Comparing methods with experiment: lattice constant a

Gd5Fe2B6 (R-3m)
- calculated, PBE+U: 5.443 Å
- expt.: 5.424 Å (298 K)

Rb3NiF7 (P4/mbm)
- calculated, r2SCAN: 7.923 Å
- expt.: 7.978 Å (diffraction)

HoIr (Pm-3m)
- calculated, rVV10: 3.44 Å
- calculated, PBE: 3.41 Å
- calculated, r2SCAN: 3.387 Å
- calculated, PBEsol: 3.36 Å
- calculated, HSE06: 3.385 Å
- expt.: 3.383 Å (diffraction)

SnS2 (R-3m)
- calculated, rVV10: 3.741 Å
- calculated, HSE06+D3: 3.648 Å
- calculated, r2SCAN+D3(BJ): 3.659 Å
- calculated, r2SCAN+rVV10: 3.662 Å
- expt.: 3.647 Å (18R)

HoAu2In (Fm-3m)
- calculated, PBEsol: 6.895 Å
- expt.: 6.87 Å (Heusler type, 298 K, cubic cell doubled relative to CsCl cell)

YRh4B4 (P42/nmc)
- calculated, r2SCAN: 5.309 Å
- expt.: 5.31 Å (single crystal, 293 K, single-crystal X-ray diffraction)

Co4B6O13 (I-43m)
- calculated, PBE+U: 7.538 Å
- expt.: 7.482 Å (diffraction)

GeBi6Te10 (R-3m)
- calculated, r2SCAN+D3(BJ): 4.366 Å
- expt.: 4.359 Å (trigonal)
- expt.: 4.351 Å (trigonal, 92 K)
- expt.: 4.357 Å (300 K, powder XRD)

NaScSe2 (R-3m)
- calculated, r2SCAN: 3.93 Å
- calculated, PBEsol: 3.883 Å
- expt.: 3.919 Å (single crystal, single-crystal XRD)

Sr2Cu2CoO2S2 (I4/mmm)
- calculated, PBEsol: 3.792 Å
- expt.: 3.991 Å (diffraction)
- expt.: 3.991 Å (298 K, time-of-flight neutron powder diffraction)

RuTi (Pm-3m)
- calculated, LDA: 3.022 Å
- expt.: 3.07 Å (diffraction)
- expt.: 3.06 Å (CsCl type)
- expt.: 3.067 Å (B2)

KAs4O6Br (P6/mmm)
- calculated, HSE06: 5.263 Å
- calculated, PBE: 5.35 Å
- calculated, r2SCAN: 5.267 Å
- expt.: 5.257 Å (diffraction)
- expt.: 5.26 Å (diffraction)